Computed values

DD-PBE0 run on ordered ZrS1.5Se0.5 in Pm finished: calculated smallest direct gap = 1.531 eV
DFT (r2SCAN) run on LuTiGe (lutetium titanium germanide) in P4/nmm finished: energy of formation = -0.78 eV/atom
HSE06+D3(BJ) run on SbNS2F6 in C2/m, pressure: 1 GPa finished: lowest optical phonon at the zone centre (negative if imaginary) = 56.07 cm⁻¹
EAM (force field) run on Co-Ni compound CoNi3 in I4/mmm finished: elastic constant C44 = 118.8 GPa, Poisson's ratio (Hill average) = 0.307, longitudinal speed of sound in a polycrystal = 5.666 km/s, transverse speed of sound in a polycrystal = 2.991 km/s, elastic Debye temperature = 448.1 K
DFT (r2SCAN) run on platinum ditelluride in P-3m1 finished: lattice constant a = 4.046 Å, lattice constant c = 5.517 Å, density = 9.559 g/cm³, mean distance to the nearest neighbour = 2.706 Å, shortest distance from Pt to its first shell of neighbours = 2.706 Å, longest distance from Pt to its first shell of neighbours = 2.706 Å; vs experiment: a = 4, c = 5.19 Å (hexagonal), density 9.8 g/cm³ (CdI2 type, single crystal, slightly Pt-deficient, trace S, hydrostatic weighing)
hybrid DFT (HSE06) run on InGaY4As6 (indium gallium yttrium arsenide) in Cm (remark: doubtful: it includes the strain energy of another functional's geometry) finished: energy of formation = -1.00 eV/atom
SOGGA11-X run on ordered AlP0.5Sb0.5 in R3m, pressure: 4 GPa finished: calculated smallest direct gap = 2.888 eV
DFT (LDA) run on rock-salt tin selenide (remark: doubtful: the cell's symmetry or starting geometry may have kept it from a lower structure) finished: volume = 25.6 Å³/atom; vs experiment: volume 27.27 Å³/atom (diffraction)
DFT (PBEsol) run on TiNbSi2 (titanium niobium silicide) in Pmc2_1 finished: elastic Debye temperature = 588.3 K
PET-MAD-S 1.6 (machine-learned potential) run on Ag-Cd compound Ag4Cd in Immm finished: lowest optical phonon at the zone centre (negative if imaginary) = 56.06 cm⁻¹
PBEsol+D3(BJ) run on NaInS2 (sodium indium sulfide) in R-3m finished: calculated smallest direct gap = 2.053 eV
DFT (PBEsol) run on Fr2AgAsCl6 in Fm-3m, +1.2% biaxial strain in the (001) plane finished: static permittivity = 15.7
SOGGA11 run on Ru2CoPtNi2Al6 in I4mm finished: energy of formation = -0.74 eV/atom
rVV10 run on ordered Al0.25In0.75S2 in Cm finished: calculated smallest direct gap = 0.694 eV
DFT (PBEsol) run on Rh-Pt compound RhPt5 in C2/m finished: volume = 14.8 Å³/atom
DFT (PBEsol) run on Na4Be4AsP3 in Imm2 finished: longitudinal speed of sound in a polycrystal = 6.620 km/s, transverse speed of sound in a polycrystal = 4.068 km/s, elastic Debye temperature = 517.0 K
DFT (PBEsol) run on Ta-Zr-W compound Ta3ZrW2 in P4/mmm, +2% axial strain in the [001] direction finished: density of states within about 0.2 eV of the Fermi level = 0.960 states/eV per atom, energy relative to the unstrained cell = 4.273 meV/atom, uniaxial stress, positive in tension = 3.969 GPa
hybrid DFT (HSE06) run on Sc-Rh-Ni compound ScRh2Ni in P4/mmm finished: lowest optical phonon at the zone centre (negative if imaginary) = 158.1 cm⁻¹
DFT (r2SCAN) run on MgTlInCl4 (magnesium thallium indium chloride) in Cm finished: volume = 27.0 Å³/atom
DFT (PBEsol) run on CsCl2 in C2/m finished: volume = 37.6 Å³/atom
DFT (PBEsol) run on Zn3STe2 in Imm2 finished: volume = 24.7 Å³/atom
DFT (r2SCAN) run on TaTiGe2 (tantalum titanium germanide) in P2/m finished: density of states within about 0.2 eV of the Fermi level = 0.465 states/eV per atom, mean Fermi velocity = 5.052 10⁵ m/s, Drude plasma energy (mean over directions) = 5.219 eV, resistivity times mean free path, ρλ (mean over directions) = 11.84 10⁻¹⁶ Ω m²
DFT (r2SCAN) run on Fr2BaCl4 (francium barium chloride) in I4/mmm finished: density = 3.795 g/cm³, mean distance to the nearest neighbour = 3.115 Å, lattice constant a = 5.953 Å, lattice constant c = 17.91 Å, mean distance from the Ba site to its 6 nearest neighbours = 2.988 Å
DFT (PBEsol) run on ZrGeO4 in I41/a, -1.6% biaxial strain in the (100) plane finished: volume = 10.2 Å³/atom; vs experiment: unstrained ZrGeO4 (I41/a): volume 10.41 Å³/atom (diffraction)
DFT (r2SCAN) run on Nb-Mo compound NbMo5 in Cmmm finished: volume = 16.0 Å³/atom
OFR2 run on PtRhB2 (platinum rhodium boride) in I-4m2 finished: volume = 13.4 Å³/atom
DFT (PBEsol) run on KGeO6I in P312, +1.2% axial strain in the [1-100] direction finished: calculated smallest direct gap = 2.724 eV
AM05 run on T′-phase lanthanum cuprate, -2.25% equibiaxial strain in (100) finished: calculated band gap = 0.00 eV
DFT (PBEsol) run on Sc3ZnN (scandium zinc nitride) in Pm-3m finished: bulk modulus = 113 GPa
DFT (r2SCAN) run on V2Pt3Zn in P4/mmm, -1.5% uniaxial strain along [001] finished: mean transverse strain = 0.446 %
DFT (r2SCAN) run on Y2Pt3PdZn2 in P3m1 finished: energy of formation = -1.01 eV/atom
MS-B86bl run on BaMn2Sb2 (barium manganese antimonide) in I4/mmm, ε = +3% along [100], all other strain components zero (remark: not the ground state) finished: density of states within about 0.2 eV of the Fermi level = 0.727 states/eV per atom, spin polarisation near the Fermi level = -36.13 %, largest spin moment on one atom = 3.813 μB; vs experiment: unstrained BaMn2Sb2 (tetragonal ThCr2Si2-type, I4/mmm): ordered moment 3.83 μB (single crystal, for Mn, 6 K, single-crystal neutron diffraction)